DFT results

Calculations on PbCu2O2 in C2/c with DFT (PBEsol) yield a volume of 14.6 A^3/atom. In experiments on PbCu2O2 (C2/c), the volume is 15.08 Å³/atom (diffraction).

With DFT (r2SCAN), we obtain for PtGeSb in P213 a volume of 20.7 A^3/atom.

Calculations on Zr2Fe3Ni in P-43m with DFT (r2SCAN) yield a volume of 14.6 A^3/atom.

Calculations on PtGaSi in F-43m with DFT (r2SCAN) yield a volume of 16.6 A^3/atom.

With r²SCAN+rVV10, we obtain for NaCuSnTe2 in Pnma a volume of 28.9 A^3/atom.

With DFT (r2SCAN), we obtain for Ca2As2O7 in C2/c a volume of 14.3 A^3/atom.

Calculations on YSc2Si2 in I4/mmm with DFT (r2SCAN) yield a volume of 21.2 A^3/atom.

Calculations on SrCaAgIO6 in P21 with hybrid DFT (HSE06) yield a volume of 14.0 A^3/atom.